Compound	Space group	Case	Functional	Remark	Result	observed
WNbAlC	P3̄m1	-	PET-OMat-S (machine-learned potential)	-	elastic constant C44 122.4 GPa; Poisson's ratio (Hill average) 0.265; longitudinal speed of sound in a polycrystal 5.851 km/s; transverse speed of sound in a polycrystal 3.309 km/s; elastic Debye temperature 452.7 K	-
Zr₄Ge₃Sn	P3m1	+2.4% biaxial strain in the (0001) plane	PET-OMat-S (machine-learned potential)	-	volume 23 Å³/atom	-
InAlSb2	P-4m2	-	r2SCAN	without LO-TO splitting	top optical phonon 312 cm-1	-
Ge₂Si₄C	Cm	-	PET-OMAD-S (machine-learned potential)	-	lowest optical phonon at the zone centre (negative if imaginary) 81.02 cm⁻¹	-
ScBi₂GaO₆	R3̄	-3% biaxial strain in the (0001) plane	r2SCAN	-	calculated smallest direct gap 2.987 eV	-
Sc₃GaO₆	R3	+3% biaxial strain in the (11-20) plane	PET-MAD-S 1.6 (machine-learned potential)	-	energy relative to the unstrained cell 17.17 meV/atom; mean in-plane stress, positive in tension 7.842 GPa	-
NiAl	Pnma	-	PBE	-	energy of formation -0.6 eV/atom	NiAl (B2, Pm-3m): formation enthalpy -120 kJ/mol
Ga₃PAs₂	Imm2	-	GW (G0W0@PBEsol)	-	calculated smallest direct gap 1.750 eV	-
VPbPCl	-	sheet	BLYP	doubtful	density of states within about 0.2 eV of the Fermi level 0.357 states/eV per atom	-
Li₃Ag₅O₄	C2/m	-	r2SCAN	-	volume 15 Å³/atom	-
SC16 GaAs	Pa-3	-	GFN1-xTB (tight binding)	-	volume 22 Å³/atom	GaAs (F-43m): volume 22.59 Å³/atom (diffraction)
Cd₂Mn₃O₈	C2/m	-1.5% biaxial strain in the (010) plane	LDA	-	volume 11 Å³/atom	unstrained Cd2Mn3O8 (C2/m): volume 11.22 Å³/atom (diffraction)
KAg₂I₃	Cmcm	-	SevenNet-0 (machine-learned potential)	-	energy of formation -0.8 eV/atom	-
SnO	-	sheet, +2% uniaxial strain in its plane, at right angles to a shortest lattice vector	rSCAN	doubtful: it relaxed to a cell whose proportions differ from the given one's by over 8%	ionization energy 5.7 eV	-
PdNiGe₂	P2₁/m	+3% biaxial strain in the (010) plane, other dimensions held	PBEsol	-	mean distance to the nearest neighbour 2.423 Å; shortest distance from Ge to its first shell of neighbours 2.361 Å; longest distance from Ge to its first shell of neighbours 2.852 Å	-
TiW	Cmmm	+3% biaxial strain in the (010) plane	PBE	-	density of states within about 0.2 eV of the Fermi level 1.534 states/eV per atom; mean Fermi velocity 3.710 10⁵ m/s; energy relative to the unstrained cell 22.80 meV/atom; mean in-plane stress, positive in tension 7.185 GPa	-
TiPt₂S₂Se₄	-	sheet, +1% uniaxial strain along a shortest lattice vector	PBEsol	-	mean electron mass 0.89 m_e	-
Pb₃Si₅	Amm2	-	PW91	-	density of states within about 0.2 eV of the Fermi level 0.227 states/eV per atom	-
Mg₂GeSnN₄	Pc	+1% biaxial strain in the (001) plane	PBE+D3(BJ)	-	hole mass (harmonic mean over directions) 0.560 m_e; energy relative to the unstrained cell 1.910 meV/atom; mean in-plane stress, positive in tension 2.458 GPa	-
In2GaAlS6	R3	-	PBEsol	doubtful: the result may have an error that comes from the set-up or the analysis	mean distance from the S site to its first shell of neighbours 2.480 Å	-
NaLaHf₂O₆	I4̄2m	-	PBEsol	doubtful	energy of formation -3.3 eV/atom	-
MoWS3Te	P3m1	-	PBE+D3(BJ)	-	volume 19 Å³/atom	-
cubic Cs₂AgInBr₆	-	-	PBE	without LO-TO splitting	top optical phonon 156 cm-1	-
tetragonal CrB	I4₁/amd	-0.5% uniaxial strain along [100]	CHGNet 0.3.0 (machine-learned potential)	-	volume 8 Å³/atom	unstrained CrB (Cmcm): volume 8.55 Å³/atom (diffraction)